| Formula | Symmetry | Case | Theory | Calculated Eg^dir [eV] | expt. |
|---|---|---|---|---|---|
| (110) CuScSe2 surface | I-42d | 8.0 Å thick film | rev-vdW-DF2 | 0.987 | - |
| (11-20) MgO2 surface | R-3m | 7.9 Å thick film | DFT-PBE | 2.328 | MgO2 (Pa-3): optical gap 4.41 eV (nanostructure, UV-Vis absorption) |
| ordered Ge0.75Si0.25 | P63mc | - | DFT-r2SCAN | 0.388 | - |
| PbGePBr | Pmn21 | sheet, 1L nanosheet | DFT-HSE06 | 1.519 | - |
| Sn2GeSe6 | P-31m | - | HSE06@PBE | 1.001 | - |
| Al2GaP2As | P3m1 | - | HSE06+D3(BJ) | 2.447 | - |
| (110) CaMgGe surface | F-43m | 9.6 Å thick film | DFT-PBE | 0.736 | - |
| (001) orthorhombic BaBr2 surface | Pnma | 19.7 Å thick film | PBEsol+D3(BJ) | 4.623 | - |
| r-BN | R3m | sheet, 2 layers | DFT (LDA) | 4.411 | BN (hexagonal (h-BN), P63/mmc): smallest direct gap 6.45 eV (film, doped, 300 K, photocurrent excitation spectroscopy) |
| Sb2Te3 | R-3m | sheet, layer count 2 | PBEsol+D3 | 0.435 | - |
| Al4GeO8 | C2/m | (001) surface, 15.2 Å film | LAK | 2.939 | - |
| 2H-WS2 | - | sheet, 1L nanosheet | HSE06@PBE | 2.425 | bulk WS2 (P63/mmc): smallest direct gap 2.0 eV (300 K, A exciton transition energy, exciton binding not added) |
| Al2NP | P3m1 | (11-20) surface, 15.7 Å film | DFT-HSE06 | 1.325 | - |
| tetragonal GeS2 | I-42d | (110) surface, 9.8 Å film | HSE06@PBE | 3.101 | - |
| (110) NaC surface | I41/acd | 7.1 Å thick film | DFT-PBEsol | 3.344 | - |
| beta-Ga2O3 | C2/m | (100) surface, 11.9 Å film | DFT-PBE | 2.240 | bulk Ga2O3 (β, C2/m): smallest direct gap 4.9 eV (ARPES) |